First-principles data

Formula  Symmetry  System  Theory  Remark  Ionization energy [eV]  experiment
KLuO2  R-3m  (11-20) surface, 10.1 Å film  r²SCAN  -  3.70  -
As4Ga2In3Sb  Cm, monoclinic  (010)-oriented surface, 8.5 Å film  HSE06  -  5.27  -
ordered GaTe0.375Se0.625  -  two-dimensional crystal  LDA+SOC  doubtful  5.56  -
HgLi2Se4Si  I-42m, tetragonal  (100)-oriented surface, 5.7 Å film  HSE06  -  5.88  -
CuH2K  C2/m, monoclinic  (110)-oriented surface, 12.5 Å film  PBEsol  -  3.21  -
Al2PAs  Pmn21  (100) surface, 7.9 Å film  PBEsol  -  5.69  -
FeF2  C2/m  (110) surface, 3.7 Å film  r²SCAN  not the ground state  4.92  -
Bi2S3Sb2Se3  Pmc21, orthorhombic  two-dimensional crystal, 2 layers  PBEsol  doubtful  5.32  -
Ba3MoO6  C2/m, monoclinic  (010)-oriented surface, 6.0 Å film  HSE06  -  5.07  -
IO3Rb  Pmn21, orthorhombic  (110)-oriented surface, 10.9 Å film  HISS+SOC  -  6.97  -
C2F6O6S2Zn  R-3, rhombohedral  two-dimensional crystal, 1 layer  HSEsol  -  9.18  -
perovskite IrO3Sr  Pnma, orthorhombic  (001)-oriented surface, 11.0 Å film  PBEsol  -  5.01  -
KGdS2  R-3m  (11-20) surface, 6.1 Å film  HSE06  -  4.70  -
Li2Se4SnSr  I-42m, tetragonal  (100)-oriented surface, 7.0 Å film  PBEsol  -  6.36  -
CsGaHg2Te4  I222, orthorhombic  (001)-oriented surface, 14.1 Å film  PBEsol+D3  -  5.24  -
β-O2Pb  P42/mnm, tetragonal  (100)-oriented surface, 12.5 Å film  rVV10  -  7.73  -
As2In5PSb2  I-4m2, tetragonal  (100)-oriented surface, 8.8 Å film  PBEsol  -  4.62  -
HgSe  -  neutral Se vacancy in a sheet, 32-atom cell  PBEsol  doubtful  5.23  -
HgMg2Te4Zn  P3m1, trigonal  (11-20)-oriented surface, 9.0 Å film  AM05  -  5.35  -
scheelite-type LuO4P  -  (001)-oriented surface, 13.7 Å film  HLE16  -  9.02  -
ordered Sr0.75Ca0.25S  P4/mmm, tetragonal  (110)-oriented surface, 8.8 Å film  r2SCAN+D3(BJ)-ATM  -  4.76  -
YBiO2I2  -  sheet  r²SCAN  doubtful  6.52  -
BiPSr2Zn  Cmc21, orthorhombic  (110)-oriented surface, 8.5 Å film  HSE06  -  2.81  -
SrSeO3  P21/m  (100) surface, 12.6 Å film  TASK  -  5.18  -
F8MgY2  C2/m, monoclinic  (001)-oriented surface, 4.3 Å film  TASK  -  9.86  -
AgScTe2  R3m, rhombohedral  (11-20)-oriented surface, 4.2 Å film  PBEsol  -  5.53  -
BaMgSi  Pnma  (010) surface, 7.1 Å film  HISS+SOC  -  3.12  -
O2Sn  Fd-3m, cubic  (001)-oriented surface, 4.5 Å film  r²SCAN  -  6.59  O2Sn (rutile, P42/mnm): ionisation energy 8.5 eV
Sn3TeSe8  R-3m  sheet, 1 layer  r²SCAN  -  5.75  -
BiIn2P  I-42d, tetragonal  (110)-oriented surface, 6.7 Å film  HISS+SOC  -  4.86  -
ordered CdSe0.5Te0.5  I-42d, tetragonal  (110)-oriented surface, 8.9 Å film  HSE06  -  6.02  -
Cd2HgTe3  Cc, monoclinic  (010)-oriented surface, 13.8 Å film  HSE06  -  5.63  -